Calculated properties

With r2SCAN+rVV10, we obtain for trigonal Bi4GeTe7 (space group P-3m1) a bulk over shear modulus of 1.55, a longitudinal sound speed of 2.82 km/s, a transverse sound speed of 1.66 km/s, a mean sound speed of 1.84 km/s, a Debye temperature of 170 K and a minimum lattice thermal conductivity of 0.33 W/(m K). In experiments on it, the Debye temperature is 135.7 K (polycrystal, calorimetric, low-temperature heat capacity). With DFT-r2SCAN, we obtain for tetragonal SrRh4Ge6 (space group I-42m) (remark: metallic, and in good metals electrons carry most of the heat) a bulk over shear modulus of 2.24, a longitudinal sound speed of 5.19 km/s, a transverse sound speed of 2.75 km/s, a mean sound speed of 3.07 km/s, a Debye temperature of 350 K and a minimum lattice thermal conductivity of 0.87 W/(m K). Calculations on AgIn3Sn2S8 (space group R3m) with DFT-r2SCAN yield a bulk over shear modulus of 5.21, a longitudinal sound speed of 3.87 km/s, a transverse sound speed of 1.51 km/s, a mean sound speed of 1.71 km/s, a Debye temperature of 177 K and a minimum lattice thermal conductivity of 0.46 W/(m K). With DFT-r2SCAN, we obtain for YGaSi (space group I41md) (remark: metallic, and in good metals electrons carry most of the heat) a bulk over shear modulus of 1.63, a longitudinal sound speed of 5.69 km/s, a transverse sound speed of 3.30 km/s, a mean sound speed of 3.66 km/s, a Debye temperature of 404 K and a minimum lattice thermal conductivity of 0.94 W/(m K).